Crystal; Symmetry; System; Functional; Remark; Result; measured
CGeY2; R-3m, No. 166; -; PET-OMat-S (machine-learned potential); -; min. optical phonon freq. at Γ (imag. as negative) 93.62 1/cm; -
Mg6Te5S; P31m; -; DFT-PBEsol; -; "harmonic average of the effective mass of holes over crystal directions 0.509 m₀; modulus of rigidity (Hill average) 12.06 GPa; Young's modulus E in the Hill approximation 32.81 GPa; frequency of the highest optical mode at Γ in the computed cell 319.1 1/cm; mixing enthalpy with respect to P63mc MgTe and P63mc MgS 12.80 meV/atom; isotropic Poisson ratio (VRH) 0.361"; -
BrCl4IRb2Se; I4mm, No. 107; +1.5% shear deformation between [100] and [001]; DFT-r2SCAN; -; "mean electronic dielectric constant ε∞ 3.832; n_avg (long-wavelength limit, mean over directions) 1.958"; -
Al2Cr3Mn; P4mm, No. 99; -; DFT-PBEsol; -; volume per atom 11.9 A^3/atom; -
Ca2BiBr; R-3m; -; DFT-HSE06; -; theoretical energy gap 1.15 eV; -
Cu2LaZn3; P6/mmm, No. 191; -; SevenNet-l3i5 (machine-learned potential); -; compression modulus 78 GPa; -
AlB3N4; P-4m2, No. 115; at 12 gigapascals; PET-OMAD-S (machine-learned potential); -; "mean phonon thermal conductivity κph at a temperature of 300 K 225.9 W/(m·K); 300 K lattice thermal conductivity (LTC) transverse to the c axis 268.2 W/(m·K); κph ∥ c at 300 K 141.5 W/(m·K); average κL at 300 K (isotopically pure) 249.6 W/(m·K)"; -
CaScSb; P4/nmm; -; PET-OMat-S (machine-learned potential); -; volume per atom 27.7 A^3/atom; -
MoTaW4; Cmmm, No. 65; -; EAM (force field); -; compression modulus 279 GPa; -
caesium metaphosphate; Immm, No. 71; -; HSE06+BSE; -; "electron–hole binding energy of the lowest direct excitonic state 2.121 eV; n at 589 nm including e–h interaction 1.548"; -
Cu2SnS3; Cc; +0.5% uniaxial strain along [001]; HISS; -; volume per atom 20.1 A^3/atom; unstrained Cu2SnS3 (Cc): volume = 20.06 Å³/atom (293 K, diffraction)
Cd2Rb2SnTe4; C2/m, No. 12; in the unit cell of Rb2SnZn2Te4; DFT-PBEsol; -; min. optical phonon freq. at Γ (imag. as negative) 38.23 1/cm; -
Al3MnRh2; P4/mmm, No. 123; -; DFT-HSE06; -; "elastic stiffness coefficient c13 100.6 GPa; elastic stiffness coefficient c33 187.2 GPa; elastic stiffness coefficient c44 112.8 GPa; largest local spin magnetic moment μ_spin 3.672 μ_B; isotropic Poisson ratio (VRH) 0.227; aggregate compressional wave velocity VP 6.242 km s⁻¹"; -
AlGaInP3; Pmm2, No. 25; -; HISS; -; theoretical energy gap 2.50 eV; -
Ba2CuSi; R3m, No. 160; in the unit cell of Ba2PtSi; DFT-PBEsol; doubtful: two programs disagree under PBEsol; "ρ × λ (directional average) 26.59 10⁻¹⁶ Ω m²; ρλ perpendicular to the c-axis 23.55 10⁻¹⁶ Ω m²"; -
Ag2AlSr2; Immm, No. 71; -; DFT-r2SCAN; -; "λe-ph 0.339; electronic MFP λe (T = 300 K) 7.347 nm"; -
CsLiI2; P4/nmm; +3% uniaxial strain along [001]; DFT-r2SCAN; -; volume per atom 43.1 A^3/atom; -
PoO2; Fm-3m; +3% biaxial strain in the (001) plane; HISS+SOC; -; theoretical energy gap 2.15 eV; -
MnRhF6; R-3; -; DFT-r2SCAN; "not the ground state; doubtful: the run may have ended in a false, metastable or unconverged electronic or spin state"; min. optical phonon freq. at Γ (imag. as negative) -1288 1/cm; -
Au2MgZn; P4/mmm, No. 123; -; DFT-PBEsol; -; "DOS near EF (about ±0.2 eV) 0.250 states/eV per atom; modulus of rigidity (Hill average) 29.30 GPa; Young's modulus E in the Hill approximation 80.99 GPa; ħω_p (directional average) 8.702 eV; ab-plane unscreened plasma frequency 8.592 eV; c-axis Drude plasma frequency 8.919 eV"; -
InY3Zn2; P4/mmm, No. 123; -; DFT-r2SCAN; -; DOS near EF (about ±0.2 eV) 0.723 states/eV per atom; -
Mg2NiAu4; I4/mmm; -; LDA (VWN); -; DOS near EF (about ±0.2 eV) 0.320 states/eV per atom; -
YCuAu2; I4/mmm; -; r2SCAN+SOC; -; "DOS near EF (about ±0.2 eV) 0.437 states/eV per atom; average band velocity magnitude at EF 7.563 10⁵ m/s"; -
cadmium(II) sulfide; P63mc, No. 186; -; DFT-PBEsol; without LO-TO splitting; maximum zone-center phonon frequency (no LO-TO splitting) 296 1/cm; CdS (F-43m): highest zone-centre phonon = 246 cm⁻¹ (film, 4.1 nm, 100 K, in situ resonant Raman)
vanadium digermanide; I4/mmm, No. 139; +3.6% shear deformation between [001] and [110]; DFT-r2SCAN; -; "mean nearest-neighbor separation 2.608 Å; minimum first-shell distance around V 2.608 Å; maximum first-shell bond length around vanadium 2.774 Å"; -
Hf3TiZn4; Im-3m, No. 229; -; DFT-r2SCAN; doubtful: the cell and its end members may not have kept one structure; mixing enthalpy with respect to P4/mmm TiZn and P4/mmm HfZn 20.79 meV/atom; -
Cl2HNa3; P-3m1, No. 164; -; DSH; -; theoretical energy gap 7.11 eV; -
magnesium hexafluorostannate; Fm-3m, No. 225; -; DFT-PBEsol; -; "isotropic Poisson ratio (VRH) 0.289; aggregate compressional wave velocity VP 6.049 km s⁻¹; polycrystalline shear wave velocity 3.296 km s⁻¹; θD^el 439.2 K"; -
Y2S2Te; Immm; -; DFT-PBEsol; -; volume per atom 29.2 A^3/atom; -
NSnY2; R-3m, No. 166; -; BEEF-vdW; -; volume per atom 21.0 A^3/atom; -
ZrGeO4; I41/amd; +1% biaxial strain in the (001) plane; HSE06+BSE; -; n at 589 nm including e–h interaction 2.104; -
LaSbSe6Sn; P312, No. 149; -; DFT-PBEsol; without LO-TO splitting; maximum zone-center phonon frequency (no LO-TO splitting) 205 1/cm; -